First-principles data

Mg2Ni3P (space group R-3m, no. 166) | DFT (PBE) | density of states within about 0.4 eV of the Fermi level 0.479 states/eV per atom
Hf3NbN4 (space group C2/m, no. 12) | DFT (PBEsol) | density of states within about 0.4 eV of the Fermi level 0.326 states/eV per atom
Ti2NbCo9 (space group Cmmm, no. 65) | DFT (r2SCAN) | density of states within about 0.4 eV of the Fermi level 1.073 states/eV per atom
NbV (space group Pm-3m) | DFT (PBEsol) | density of states within about 0.4 eV of the Fermi level 1.549 states/eV per atom | shear modulus (Hill average) 19.86 GPa | Young's modulus (Hill average) 57.54 GPa | highest zone-centre vibration of the computed cell 245.8 cm⁻¹ | Drude plasma energy (mean over directions) 8.474 eV | resistivity times mean free path, ρλ (mean over directions) 3.592 10⁻¹⁶ Ω m²; vs experiment: NbV (alloy, Im-3m): shear modulus 39.7 GPa (Hill average of constants from in-situ neutron diffraction), Young's modulus 109.7 GPa (Hill average of constants from in-situ neutron diffraction)
ordered Ta0.5Nb0.5P (space group Cm, no. 8), neutral interstitial hydrogen, calculated in a cell of 36 atoms | DFT (r2SCAN) | density of states within about 0.4 eV of the Fermi level 0.199 states/eV per atom
Ta2NbN3 (space group P-6, no. 174), carbon incorporated on the nitrogen sublattice, site fraction 1/18 | DFT (PBEsol) | density of states within about 0.4 eV of the Fermi level 0.108 states/eV per atom
Ni2AlO4 (space group I4_1/amd, no. 141), cobalt incorporated on the nickel sublattice, site fraction 1/8 | DFT (PBE) (remark: not the ground state; doubtful) | density of states within about 0.4 eV of the Fermi level 0.422 states/eV per atom | spin polarisation near the Fermi level 13.06 %
TaS2 (tantalum disulfide), free-standing 2D crystal | DFT (r2SCAN) | density of states within about 0.4 eV of the Fermi level 0.452 states/eV per atom
L12 Pd3Pt (space group Pm-3m) | DFT (PBE) (remark: doubtful) | density of states within about 0.4 eV of the Fermi level 1.606 states/eV per atom
Si2CGe (space group R3m, no. 160) | SCAN | density of states within about 0.4 eV of the Fermi level 0.136 states/eV per atom
CaAgGe (space group P-62m), In substituting for Ag, 16.7% In | DFT (LDA) | density of states within about 0.4 eV of the Fermi level 0.453 states/eV per atom
NbMo3Se8 (space group P-6m2, no. 187), antimony incorporated on the niobium sublattice, site fraction 1/4 | GFN1-xTB (tight binding) | density of states within about 0.4 eV of the Fermi level 0.260 states/eV per atom
LiSr4Mg (space group I422), In substituting for Li, 1 in 4 | DFT (PBE) | density of states within about 0.4 eV of the Fermi level 1.009 states/eV per atom
TiTaWN3 (space group P3m1, no. 156), neutral missing nitrogen atom (next to 3 Ti and 3 W), calculated in a cell of 24 atoms | DFT (PBEsol) | density of states within about 0.4 eV of the Fermi level 0.430 states/eV per atom
Ni6GaSi (space group P4/mmm, no. 123) | RPBE (remark: doubtful) | density of states within about 0.4 eV of the Fermi level 0.714 states/eV per atom | spin polarisation near the Fermi level -25.06 %
NbGe2 (space group P3212), neutral Nb vacancy, 27-atom cell | DFT (PBEsol) | density of states within about 0.4 eV of the Fermi level 0.366 states/eV per atom
NbWS3Se (space group P3m1), neutral W vacancy, 24-atom cell | DFT (LDA) | density of states within about 0.4 eV of the Fermi level 0.629 states/eV per atom
AgTa2Sb3 (space group P-4m2, no. 115) | DFT (r2SCAN) | density of states within about 0.4 eV of the Fermi level 0.458 states/eV per atom
Hf3CN2 (space group P6_322, no. 182) | DFT (PBEsol) | density of states within about 0.4 eV of the Fermi level 0.274 states/eV per atom
ScHf3 (space group P6_3/mmc, no. 194), zirconium incorporated on the scandium sublattice, site fraction 1/6 | revPBE | density of states within about 0.4 eV of the Fermi level 0.894 states/eV per atom
L21 Co2CrSi, tin incorporated on the silicon sublattice, site fraction 1/8 | DFT (r2SCAN) | density of states within about 0.4 eV of the Fermi level 0.435 states/eV per atom | net spin moment of the cell 32 μB | largest spin moment on one atom 2.177 μB
NbWTi2O8 (space group Pm, no. 6), neutral missing titanium atom (site 1 of 2), calculated in a cell of 24 atoms | DFT (r2SCAN) | density of states within about 0.4 eV of the Fermi level 0.143 states/eV per atom
Sc4Ir7Si6 (space group Im-3m, no. 229), neutral missing iridium atom (6-fold site), calculated in a cell of 34 atoms | DFT (PBE) | density of states within about 0.4 eV of the Fermi level 0.479 states/eV per atom
PtIr3Ge2Si2 (space group Pm, no. 6) | DFT (PBE) | density of states within about 0.4 eV of the Fermi level 0.284 states/eV per atom